| Crystal | Space group | Case | experimental value | Functional | Remark | Calculated band gap [eV] |
|---|---|---|---|---|---|---|
| Zn2Al | Immm | - | - | HSE | - | 0.0 |
| Ge1 S4 Se6 Sn4 | #156 | +3.6% [0001] uniaxial strain, lateral dimensions fixed | - | rev-vdW-DF2 | - | 0.0 |
| Mo3Cd | Pm-3n | - | - | HSE | - | 0.0 |
| Cu3 La3 Sb4 | #220 | (110) biaxial strain, ε∥ = +1.5%, ε⊥ = 0 | - | TASK | - | 0.6 |
| La1 Na1 O6 Zr2 | #146 | uniaxially strained by -1.5% along [1-100] | - | HSE | - | 5.5 |
| I4 Mg1 Na2 | #65 | - | - | r2SCAN0 | - | 5.5 |
| Au1 Ge1 Rh1 S4 | #74 | - | - | GGA-PBEsol | - | 0.5 |
| Ge5 Sr1 Te6 | #12 | at the lattice parameters of SrSn5Te6 | - | HSE | - | 1.2 |
| Ag1 Al5 In1 | #123 | at the lattice parameters of AgInGa5 | - | LDA | - | 0.0 |
| C7H5F2NO | #4 | under an applied pressure of 4 GPa | - | r2SCAN+D3(BJ)-ATM | - | 3.6 |
| Au1 Hf5 | #12 | - | - | SG4 | - | 0.0 |
| C20H14S2 | #14 | under an applied pressure of 3 GPa | - | LDA | - | 0.9 |
| Cu1 P2 Si1 | #122 | - | - | r2SCAN+SOC | - | 0.0 |
| Ba2Ni4Sn3Bi | P-4m2 | - | - | HSE | - | 0.0 |
| Ag1 F5 Rb2 | #123 | -1.5% [100] uniaxial strain, lateral dimensions fixed | - | HSE | doubtful | 0.4 |
| Pt1 S4 Sn1 | #74 | - | - | r²SCAN | - | 0.9 |
| scheelite scandium vanadate | - | - | ScVO4 (I41/amd): optical gap 3.49 eV (77 K, lowest band of the luminescence excitation spectrum) | DD-r2SCANH | - | 4.3 |
| C5H4Cl2OS2 | C2/c | on the lattice of C5H4Br2OS2 | - | HSE06+D3(BJ) | - | 4.3 |
| SiH4 | I-43m | -2.4% biaxial strain in the (111) plane, other dimensions held | - | revPBE0 | - | 9.0 |
| Hf2 O1 Ti1 | #9 | at the lattice parameters of Hf2ZrO | - | r²SCAN | - | 0.0 |
| S4 Sc3 | #12 | - | - | GGA-PBEsol | - | 0.0 |
| Ba2YNbO6 | Fm-3m | +0.8% biaxial strain in the (001) plane | unstrained Ba2YNbO6 (Fm-3m): band gap 3.8 eV (powder, diffuse reflectance) | LDA | - | 2.9 |
| As1 B1 O5 Zn1 | #152 | - | - | HSE12s | - | 4.2 |
| Al4 Mn1 Pd2 | #166 | FM ordering | - | HISS | - | 0.0 |
| B1 In1 Na2 S4 | #82 | - | - | r²SCAN | - | 3.1 |
| Bi1 Ge1 Sc1 Te4 | - | ultrathin sheet, strained +3% along both in-plane axes | - | HSE | - | 1.1 |
| pentafluorophenylsilver | #63 | - | - | DD-r2SCANH | - | 5.7 |
| Cu2 Pb1 S4 Ti1 | #23 | under an applied pressure of 3 GPa | - | LDA | doubtful: the gap is so narrow that the bands may be crossed or inverted | 0.1 |
| Mn1 S8 Ti1 | #89 | - | - | mTASK | - | 0.0 |
| aluminum arsenide | - | (001)-plane biaxial strain: -1% | unstrained AlAs (F-43m): band gap 2.16 eV (298 K) | LDA | - | 1.3 |
| Al4 Ni1 Ru3 | #65 | uniaxially strained by -0.8% along [001] | - | mBEEF | - | 0.0 |
| In2 N5 Sc2 Y1 | #160 | uniaxially strained by +2.25% along [0001] | - | GGA-PBEsol | - | 1.0 |